Calculated properties

Crystal; Symmetry; System; experimental value; Functional; Remark; Mean atomic volume [Å^3/atom]
Ba2SrCu3As3; R32; R32 order with 42% unlike pairs; -; r2SCAN+SOC; -; 24
WTiIr2O8; Cmm2, orthorhombic; (100)-plane biaxial strain: +1%; -; DFT (PBEsol); -; 11
CaPdP; P6_3/mmc, hexagonal; -; -; DFT (PBEsol); -; 19
Ta5V2; R-3m, rhombohedral; -; -; OFR2; -; 17
Pt3Ge; I4/mcm, tetragonal; pressure: 9 GPa; -; DFT (PBEsol); -; 14
Zr2PtSiGe; I4/m, tetragonal; -; -; DFT (PBEsol); -; 17
CH4N2Se; P4/nmm, tetragonal; pressure: 1 GPa; -; r2SCAN+D3(BJ); -; 11
Cu2Fe2TeO6; C2/m, monoclinic; -; -; PET-OMat-S (machine-learned potential); -; 12
SrMg2Te3; P-3m1, trigonal; -; -; WC; -; 29
2H-strontium nickelate; -; pressure: 9 GPa; -; PET-OMat-S (machine-learned potential); -; 11
Mn16SnGe; C2/m, monoclinic; uniaxial strain ∥ [010]: +3.6%; -; DFT (PBEsol); -; 11
HgMg2S2Se; P3m1, trigonal; -; -; DFT (PBEsol); -; 25
HfTaNb2S8; C2/m; +1% biaxial strain in the (100) plane; -; r2SCAN+D3(BJ); -; 20
Mn3SnGe2; P6/mmm, hexagonal; -; -; DFT (r2SCAN); -; 16
Ag4SiGeS6; Cm, monoclinic; pressure: 4 GPa; -; PET-OMat-S+D3(BJ) (machine-learned potential); -; 19
Cd3ZnS3Te; P3m1, trigonal; pressure: 3 GPa; -; DFT (r2SCAN); -; 25
Cu2SnTe3; Imm2, orthorhombic; -; -; DFT (PBEsol); -; 28
Sr2SiS4; P2_1/m, monoclinic; -; -; optB88-vdW; -; 25
zircon-type lutetium phosphate; -; -; volume 11.45 Å³/atom (diffraction); DFT (PBEsol); -; 11
Ga4SbAs3; P6_3mc, hexagonal; -; -; GFN1-xTB (tight binding); -; 25
LiHf2Cl6; P-31m, trigonal; pressure: 2 GPa; -; HISS; -; 21
Mg3SnSi2O8; C2/m; -1% biaxial strain in the (100) plane; -; DFT (r2SCAN); -; 12
TaP; Fm-3m; -; -; AM05+SOC; -; 16
CoPt3; Pm-3m, cubic; (110)-plane biaxial strain: +1%; unstrained CoPt3 (Pm-3m): volume 14.06 Å³/atom (diffraction); DFT (r2SCAN); doubtful: the cells may be in different spin or electronic states, so their differences needn't come from the stated change; 15